When Ge (Fd-3m) is measured, the volume is 22.64 Å³/atom (298 K, diffraction). Within LDA, diamond-cubic Ge (Fd-3m) is found to have a volume per atom of 22.6 Å³/atom.
Within PBE+D3, In5PSb4 (R3m) (remark: doubtful) is found to have an average DOS within approximately ±0.2 eV of the Fermi level of 0.047 states/eV per atom.
RbHgMnF₆ (Imma, No. 74) was studied in PBE+U, where its ΔEf equals -2.54 eV atom⁻¹.
Li₁₃Sn₅ (P3̄m1, No. 164) (at p = 9 GPa) was studied in r2SCAN+D3(BJ)-ATM, where its average DOS within approximately ±0.4 eV of the Fermi level equals 0.153 states/eV per atom.
In experiments on In0.20Ga0.80N (alloy, P63mc), the band gap is 2.4 eV (film, 298 K, n-type, corrected for Fermi energy using interpolated electron mass, resonant Raman scattering). InGa₄N₅ (R3m, No. 160) (+4.5% [112̄0]/[11̄00] shear strain) was studied in PBE, where its theoretical E_gap equals 0.39 eV.
Within LDA (VWN), MgSnO₂ (Imma, No. 74) is found to have a theoretical minimum direct band gap of 1.773 eV.
Within PBE+D3(BJ), CsCNS (Pnma, No. 62) (under biaxial strain of +1% in the (001) plane) is found to have a me* of 0.88 m_0.
Within PET-MAD-S 1.6 (machine-learned potential), PdAu (R3̄m, No. 166) (under biaxial strain of +1.5% in the (101̄0) plane) is found to have a strain energy of 3.036 meV/atom and an average of the two in-plane principal stresses (tension taken as positive) of 2.029 GPa.